Formula  Symmetry  Case  Functional  Remark  Result  experiment
Al5P4As  I-4m2  -  GGA-PBEsol  -  isotropically averaged refractive index n(λ → ∞) 2.925  -
SbAlPAs  Cc  -  HSE  -  calculated energy gap 0.00 eV  -
As1 Bi1 Sc2  R-3m, no. 166  -  PET-OMAD-S (machine-learned potential)  -  lowest zone-centre optic mode frequency (negative when imaginary) 113.6 cm⁻¹  -
As2 La1 Pt2  I4/mmm, no. 139  -  revTPSS  -  electronic density of states near the Fermi level (within about 0.2 eV) 0.475 states/eV per atom  -
Al3 As2 Sb1  P3m1, no. 156  4 GPa  r²SCAN  -  lattice parameter a 4.046 Å; length of lattice vector c 20.07 Å; volumetric mass density 4.115 g/cc; average nearest-neighbor distance 2.464 Å; distance from antimony to the closest atom in its first coordination shell 2.554 Å; largest Sb–ligand distance in the first coordination shell 2.620 Å  -
CaLaNS  R3m  -  MGGAC  -  calculated E_g^dir 2.528 eV  -
As4 Ga2 Mg1 Sn1  I-42m, no. 121  -  GGA-PBEsol  -  hole effective mass (harmonic mean over directions) 0.072 mₑ; VRH shear modulus G 29.14 GPa; Hill-averaged Young's modulus 75.08 GPa; c11 83.20 GPa; c12 46.11 GPa  -
As3 Ba2 Fe2 Rh2 Sb1  C2, no. 5  -  GGA-PBEsol  -  electronic density of states near the Fermi level (within about 0.2 eV) 0.596 states/eV per atom  -
In2GaP3  P3m1  -  LDA  -  calculated E_g^dir 0.372 eV  -
Nb2H  C2/m  -  N12  -  ΔE_f -0.12 eV atom⁻¹  -
wurtzite CdSe  P63mc  -  PET-OMat-S (machine-learned potential)  -  volume 29.9 Å³ per atom  volume 28.05 Å³/atom (diffraction)
ordered VGe0.75Sn0.25  R3m, no. 160  -  GGA-PBEsol  -  lowest zone-centre optic mode frequency (negative when imaginary) -27.06 cm⁻¹  -
Al1 As1 In4 P4  Imm2, no. 44  (010) plane strained biaxially by +1.5%  r2SCAN+D3(BJ)  -  volume 25.3 Å³ per atom  -
Na2NiZnO4  P2/m  -1.2% uniaxial strain along [100]  HISS  doubtful  calculated energy gap 1.86 eV  -
Sc2NS  R3m  -  HSE  without LO-TO splitting  highest-frequency Γ mode without LO–TO splitting 473 cm⁻¹  -
delta′-niobium(III) nitride  P63/mmc, no. 194  uniaxially strained by +1.5% along [1-100]  r²SCAN  -  lowest zone-centre optic mode frequency (negative when imaginary) 166.0 cm⁻¹  -
Br1 Cl1 H2 O2 Pb1 Sr1  Cm, no. 8  uniaxially strained by +2% along [100]  r²SCAN  without LO-TO splitting  highest-frequency Γ mode without LO–TO splitting 3762 cm⁻¹  -
BaPtO3 (barium platinate)  C2/m, no. 12  -  GGA-PBEsol  -  static dielectric constant κ 16.6  -
Ca3 O4 V1  P2/c, no. 13  -  HISS  -  net magnetization 0.00 μ_B/atom  -
Ta2NbVN4  Pmm2  -  r²SCAN  -  lattice parameter a 2.905 Å; b lattice parameter 5.647 Å; length of lattice vector c 5.018 Å; volumetric mass density 11.33 g/cc; average nearest-neighbor distance 2.172 Å  -
ZnO (zinc monoxide)  F-43m, no. 216  uniaxially strained by +2.4% along [001]  Tersoff (force field)  -  volume 11.9 Å³ per atom  unstrained ZnO (P63mc): volume 11.90 Å³/atom (293 K, diffraction)
elemental barium-I  -  (001) plane strained biaxially by -1.5%  GGA-PBEsol  -  electron-phonon resistivity at 300 K 31.1 μΩ·cm  unstrained Ba (Im-3m): resistivity 33.2 μΩ cm (polycrystal, 293 K, handbook value)
N6 Ti1 Zr5  P-6m2, no. 187  -  r²SCAN  -  electronic density of states near the Fermi level (within about 0.4 eV) 0.286 states/eV per atom  -
As2 Ca2 Sr1  P-3m1, no. 164  -  GGA-PBEsol  -  c13 28.64 GPa; c33 44.24 GPa; c44 32.46 GPa; Poisson's ratio (Hill) 0.268; polycrystalline longitudinal elastic wave velocity v_l 4.385 km/s; transverse wave speed c_T in a polycrystalline solid 2.470 km/s  -